Computed values

At the r2SCAN level, LiFeO2 [C2/m] shows a volume of 9.1 Å^3/atom.
According to r2SCAN+D3(BJ), C2INO [P-1] has a volume of 21.2 Å^3/atom.
At the optB86b-vdW level, intermetallic SrAuZn [Imma] shows a volume of 22.2 Å^3/atom.
At the r2SCAN level, intermetallic CaAlIn [I4/mmm] shows a volume of 25.2 Å^3/atom.
At the MACE-MPA-0 (machine-learned potential) level, VB2 (vanadium diboride) [R-3m] shows a volume of 8.4 Å^3/atom. As measured, VB2 (P6/mmm) has a volume of 7.82 Å³/atom (diffraction).
According to r2SCAN, rhombohedral cadmium metastannate has a volume of 13.0 Å^3/atom.
According to r2SCAN, purple plague (AuAl2) ((001) biaxial strain, ε = +2.4%) has a volume of 18.4 Å^3/atom. When unstrained AuAl2 (Fm-3m) is measured, the volume is 18.00 Å³/atom (diffraction).
At the PBEsol level, Ga4P3As [R3m] shows a volume of 20.7 Å^3/atom.